DFT results

Within BLYP, B2 MgAg (Pm-3m) is found to have a volume per atom of 19 A^3/atom. In experiments on it, the volume is 17.64 Å³/atom (diffraction). tetragonal TaMo (P4/mmm, #123) (3 + 3 superlattice) was studied in revPBE, where its density of states within about 0.4 eV of the Fermi energy equals 0.654 states/eV per atom. Within PBEsol, cubic boron phosphide (+2.4% biaxial strain in the (001) plane) is found to have a lowest q = 0 optical phonon frequency ν_opt (minus sign if imaginary) of 780.4 cm-1, a κl,avg (300 K) of 396.4 W/(m K), a phonon thermal conductivity κph in the plane normal to c at 300 K of 397.0 W/(m K), a lattice contribution to the c-axis thermal conductivity at 300 K of 395.1 W/(m K) and an isotopically pure lattice thermal conductivity κ_pure at 300 K, averaged over x, y and z of 436.7 W/(m K). As measured, unstrained BP (cubic, F-43m) has a thermal conductivity of 500 W/(m K) (298 K). As measured, unstrained BP (zincblende, F-43m) has a thermal conductivity of 4.6 W/(cm K). Within rSCAN, trigonal CdZnTe2 (P3m1, #156) is found to have a hole conductivity effective mass (directional harmonic mean) of 0.258 m_e. Within HSE06@PBE, tetragonal Sr2TeO (P4/mmm, #123) is found to have a theoretical band gap of 2.8 eV. Mo (Im-3m) (at 7.5 GPa) was studied in PET-OMAD-S (machine-learned potential), where its vL (polycrystal) equals 6.284 km s⁻¹, its polycrystalline transverse sound velocity equals 3.062 km s⁻¹ and its Debye temperature from elastic constants equals 416.0 K. In experiments on Mo (Im-3m) at ambient pressure, the transverse speed of sound is 3.4 km/s (293 K) and the Debye temperature is 460 K (calorimetric, low-temperature specific heat). In experiments on Mo (bcc, Im-3m) at ambient pressure, the longitudinal speed of sound is 6190 m/s (293.15 K). Within revPBE, KYS2 (R-3m) (at 4 GPa) is found to have a volume per atom of 25 A^3/atom. Experimentally, KYS2 (R-3m) at ambient pressure has a volume of 25.54 Å³/atom (293 K, diffraction). half-Heusler ScNiSb (F-43m, #216) (at 7.5 GPa) was studied in HSE06, where its theoretical band gap equals 0.4 eV. When ScNiSb (F-43m) at ambient pressure is measured, the band gap is 0.38 eV (Arrhenius fit of resistivity).